Volume: calculated and measured

CuPtF6 (P-1): calculated: DFT-r2SCAN 12.11 Å³/atom; r2SCAN+U 12.1 Å³/atom; r2SCAN+rVV10 11.73 Å³/atom; DFT-HSE06 12.83 Å³/atom; DFT-PBE 13.22 Å³/atom; DFT-PBEsol 12.3 Å³/atom | lab: 12.28 Å³/atom (diffraction)
C16H18N4O4 (P-1): calculated: r2SCAN+rVV10 8.8 Å³/atom | lab: 9.36 Å³/atom (120 K, diffraction)
C5H14AsNO4 (P21): calculated: r2SCAN+rVV10 8.32 Å³/atom | lab: 9.00 Å³/atom (293 K, diffraction)
RbNbB2O6 (Pc): calculated: DFT-r2SCAN 13.89 Å³/atom | lab: 13.71 Å³/atom (diffraction)
K2CaV2O7 (P-1): calculated: DFT-r2SCAN 16.04 Å³/atom | lab: 16.20 Å³/atom (298 K, diffraction)
C2HN7O6 (P21/c): calculated: r2SCAN+rVV10 11.37 Å³/atom | lab: 11.85 Å³/atom (100 K, diffraction)
Dy6FeTe2 (P-62m): calculated: r2SCAN+rVV10 26.19 Å³/atom | lab: 26.18 Å³/atom (diffraction)
Na2TeO4 (P21/c): calculated: r2SCAN+rVV10 12.96 Å³/atom; DFT-r2SCAN 13.16 Å³/atom | lab: 13.20 Å³/atom (diffraction)